DFT results

With PBEsol+D3(BJ), we obtain for LiCaH₃ [No. 221] a lowest zone-center optical phonon frequency (negative if imaginary) of 321.5 1/cm, an orientationally averaged electronic relative permittivity ε_r,∞ of 5.562, a direction-averaged n(0) of 2.358 and a n_e − n_o of 0.000.

Calculations on SeBr3 [Cm] with HSE06+D3 yield a calculated minimum vertical band gap of 2.324 eV.

With PET-OMat-S (machine-learned potential), we obtain for Na₂LiPSe₄ [No. 82] an E_form of -0.76 eV atom⁻¹.

Calculations on Ti4WCu3 [P4/mmm] with PBEsol+SOC yield a net spin moment of 0.24 μ_B/atom.

Experiment gives FeAl (Pm-3m) an ordered moment of 0 μB (for Fe). With r2SCAN+SOC, we obtain for B2 FeAl a near-Fermi-level density of states (DOS, window half-width ≈ 0.2 eV) of 1.057 states/eV per atom, a largest local magnetic moment (spin contribution) of 0.884 Bohr magnetons and a maximum magnitude of the site-projected orbital moment of 0.046 Bohr magnetons.

Calculations on HfTaAl [P63/mmc] with vdW-DF yield a bulk modulus B of 140 GPa.

With DFT-PBEsol, we obtain for Si₃TeO₈ [No. 5] a mean first-shell distance at the Si site of 1.625 Å.

Calculations on gamma-Ni₂SiO₄ (at 5 gigapascals) with DFT-HSE06 yield a calculated electronic band gap of 4.64 eV.

With DFT-PBEsol, we obtain for V11Ni [Immm] a calculated electronic band gap of 0.00 eV.

When unstrained Sr2CoWO6 (P21/c) is measured, the ordered moment is 2.35 μB (powder, for Co, 4 K, neutron diffraction). With DFT-PBEsol, we obtain for Sr2CoWO6 [Fm-3m] (on the lattice of Ba2CoWO6) a near-Fermi-level density of states (DOS, window half-width ≈ 0.2 eV) of 0.463 states/eV per atom, a spin polarization around the Fermi energy of -99.95 % and a largest local magnetic moment (spin contribution) of 2.601 Bohr magnetons.

With DFT-r2SCAN, we obtain for Rb₂LaInO₄ [No. 10] a bulk modulus B of 82 GPa.

With M11-L, we obtain for TaNb₃Co₄P₄ [No. 6] (at 6 gigapascals) a near-Fermi-level density of states (DOS, window half-width ≈ 0.4 eV) of 0.641 states/eV per atom.

Calculations on La5Ga4 [C2/m] with MGGAC yield a near-Fermi-level density of states (DOS, window half-width ≈ 0.2 eV) of 0.705 states/eV per atom.

With DFT (LDA), we obtain for TlAgCdS2 [P2/c] (on the lattice of KAgCdS2) a harmonic average of the effective mass of holes over crystal directions of 0.864 m0.

With DFT-PBEsol, we obtain for Nb₂CoIrNi₈ [No. 115] (-0.8% [100] uniaxial strain) a c-axis length of 6.566 Å, a mass per unit volume of 10.77 g/cm^3, a mean distance to the closest neighbouring atom of 2.425 Å, a distance from niobium to the closest atom in its first coordination shell of 2.692 Å, a largest Nb–ligand distance in the first coordination shell of 2.849 Å and a mean transverse strain ε_trans of 0.229 %.

With DFT-r2SCAN, we obtain for MnFeGe [No. 59] an E_form of -0.16 eV atom⁻¹.

With SevenNet-0 (machine-learned potential), we obtain for AlAgF₆ [No. 148] an E_form of -2.15 eV atom⁻¹.

With DFT-r2SCAN, we obtain for V2CrFe [Fm-3m] (+1.5% shear strain between [110] and [001]) a near-Fermi-level density of states (DOS, window half-width ≈ 0.2 eV) of 0.331 states/eV per atom, a mean Fermi velocity ⟨v_F⟩ of 3.428 10⁵ m/s, an elastic strain energy of 0.706 meV atom⁻¹ and a shear stress of 1.267 GPa.

Calculations on MnPdN₂ [No. 122] with DFT-PBEsol yield an E_form of 0.00 eV atom⁻¹.

With DFT (LDA), we obtain for BaAu₂Ge [No. 194] an atomic volume of 24.6 Å3/atom.

With PET-MAD-S 1.6+D3(BJ) (machine-learned potential), we obtain for Ga₈Se₅S₃ [No. 156] an atomic volume of 23.2 Å3/atom.

Calculations on In₃Al₃P₅Sb [No. 156] (+3% biaxial strain parallel to (101̄0), zero out-of-plane strain) with DFT-r2SCAN yield a near-Fermi-level density of states (DOS, window half-width ≈ 0.4 eV) of 0.074 states/eV per atom, an elastic strain energy of 21.51 meV atom⁻¹ and an avg. in-plane stress (+ = tension) of 4.495 GPa.

With DFT-r2SCAN, we obtain for Hf₂TiN [No. 65] (using the Hf₂ZrN cell parameters) a calculated electronic band gap of 0.00 eV.

With rev-vdW-DF2, we obtain for VW2MoSe8 [Imm2] a near-Fermi-level density of states (DOS, window half-width ≈ 0.4 eV) of 0.365 states/eV per atom.